rhombohedral Y4Zn3In intermetallic [R-3m], -1% equibiaxial strain in (11-20); DFT (r2SCAN); density of states within about 0.2 eV of the Fermi energy 0.777 states/eV per atom; E_strained − E_unstrained 2.252 meV atom⁻¹; average in-plane stress (tensile positive) -1.439 GPa
hexagonal titanium selenide (Ti2Se) [P63/mmc]; optPBE-vdW; density of states within about 0.2 eV of the Fermi energy 0.712 states/eV per atom
tetragonal barium iron oxide (Ba2Fe2O5) [P4/mmm]; DFT (r2SCAN) (remark: not the ground state); density of states within about 0.2 eV of the Fermi energy 0.293 states/eV per atom; spin polarisation near the Fermi level -64.85 %; largest local magnetic moment (spin contribution) 3.797 Bohr magnetons [experiment: BaFeO2.5 (monoclinic vacancy-ordered perovskite, P21/c): ordered moment 3.8 μB (for Fe, 300 K, neutron powder diffraction)]
Na3SbTe4 [Cmmm]; DFT (r2SCAN); density of states within about 0.2 eV of the Fermi energy 0.300 states/eV per atom
cubic Pd3In intermetallic [Pm-3m], uniaxial [111] strain of +1.6%; MS2; density of states within about 0.2 eV of the Fermi energy 0.812 states/eV per atom; avg. Fermi velocity v_F 3.640 10⁵ m/s; E_strained − E_unstrained 2.370 meV atom⁻¹; σ_uniaxial (tensile > 0) 3.030 GPa
Co3Ag2Cu2 [Cm]; DFT (r2SCAN); density of states within about 0.2 eV of the Fermi energy 0.590 states/eV per atom; spin polarisation near the Fermi level -55.00 %; largest local magnetic moment (spin contribution) 2.029 Bohr magnetons
tetragonal Ta2Ru4NiPt intermetallic [P4/mmm]; TM; density of states within about 0.2 eV of the Fermi energy 0.818 states/eV per atom
tetragonal lead indium nitride (PbInN) [P4/nmm]; DFT (LDA); density of states within about 0.2 eV of the Fermi energy 0.402 states/eV per atom
cubic MgCu4Sn intermetallic [F-43m], uniaxial [001] strain of -2.25%; DFT (r2SCAN); density of states within about 0.2 eV of the Fermi energy 0.141 states/eV per atom; E_strained − E_unstrained 3.347 meV atom⁻¹; σ_uniaxial (tensile > 0) -3.273 GPa
tetragonal MnCo2Tl3 intermetallic [P4/mmm]; HSEsol; density of states within about 0.2 eV of the Fermi energy 0.341 states/eV per atom; spin polarisation near the Fermi level -11.72 %; largest local magnetic moment (spin contribution) 4.632 Bohr magnetons
tetragonal Ga3AsBi2 [P4/mmm]; hybrid DFT (HSE06); density of states within about 0.2 eV of the Fermi energy 0.421 states/eV per atom
tetragonal TaCdCu intermetallic [P4/nmm]; TM; density of states within about 0.2 eV of the Fermi energy 0.577 states/eV per atom
tetragonal Ru2Mo2Si3Ge [P4mm], lattice fixed to that of Co2Mo2Si3Ge; DFT (r2SCAN) (remark: doubtful); density of states within about 0.2 eV of the Fermi energy 0.561 states/eV per atom
rhombohedral TaVCo3Cu intermetallic [R3m]; AM05; density of states within about 0.2 eV of the Fermi energy 1.262 states/eV per atom
monoclinic Y2CoMnCSi2 [Cm], uniaxial [001] strain of -3%; DFT (PBEsol); density of states within about 0.2 eV of the Fermi energy 0.415 states/eV per atom; E_strained − E_unstrained 7.895 meV atom⁻¹; σ_uniaxial (tensile > 0) -5.789 GPa
orthorhombic Nb4RhCu intermetallic [Cmmm]; DFT (LDA); density of states within about 0.2 eV of the Fermi energy 0.982 states/eV per atom
rhombohedral Sc4Ag2CuAl intermetallic [R-3m]; DFT (PBEsol); density of states within about 0.2 eV of the Fermi energy 0.861 states/eV per atom; Voigt–Reuss–Hill shear modulus 35.74 GPa; Young's modulus (Voigt–Reuss–Hill average) 94.79 GPa; c11 148.8 GPa; c12 72.88 GPa; c13 51.05 GPa
trigonal vanadium niobium aluminum nitride (V3NbAl2N2) [P3m1], (11-20) in-plane biaxial strain of +3%, no out-of-plane cell relaxation; DFT (r2SCAN); density of states within about 0.2 eV of the Fermi energy 0.629 states/eV per atom; average in-plane stress (tensile positive) 12.46 GPa
trigonal Zr4Nb5 intermetallic [P-3m1], lattice fixed to that of Ta4Nb5; AM05; density of states within about 0.2 eV of the Fermi energy 1.706 states/eV per atom
tetragonal TaIr3Mg2 intermetallic [P4/mmm], P = 5 GPa; hybrid DFT (HSE06); density of states within about 0.2 eV of the Fermi energy 0.249 states/eV per atom; c11 247.7 GPa; c12 279.6 GPa; c13 130.2 GPa; c33 332.5 GPa; c44 110.7 GPa
hexagonal Sn [P63/mmc]; DFT (PBEsol); density of states within about 0.2 eV of the Fermi energy 0.050 states/eV per atom; Voigt–Reuss–Hill shear modulus 22.40 GPa; Young's modulus (Voigt–Reuss–Hill average) 57.11 GPa; c11 74.66 GPa; c12 29.59 GPa; c13 22.26 GPa [experiment: Sn (β, I41/amd): Young's modulus 50 GPa (298 K); Sn (β-Sn (white), I41/amd): shear modulus 19.9 GPa]
tetragonal V2PdAg intermetallic [P4/mmm]; r²SCAN+SOC; density of states within about 0.2 eV of the Fermi energy 0.938 states/eV per atom; avg. Fermi velocity v_F 3.013 10⁵ m/s
AlB2-type CrB2 [P6/mmm], -1.5% biaxial strain in the (0001) plane; DFT (r2SCAN); density of states within about 0.2 eV of the Fermi energy 0.432 states/eV per atom; avg. Fermi velocity v_F 3.033 10⁵ m/s; spin polarisation near the Fermi level 69.61 %; largest local magnetic moment (spin contribution) 2.130 Bohr magnetons [experiment: unstrained CrB2 (hexagonal C32 (AlB2-type), P6/mmm): ordered moment 0.5 μB (single crystal, for Cr, neutron scattering)]
hexagonal Zr4O2SbS [P-6m2], [0001], [1-100] shear strain component = +0.75%; DFT (r2SCAN); density of states within about 0.2 eV of the Fermi energy 0.487 states/eV per atom; E_strained − E_unstrained 0.216 meV atom⁻¹; shearing stress (τ) 0.568 GPa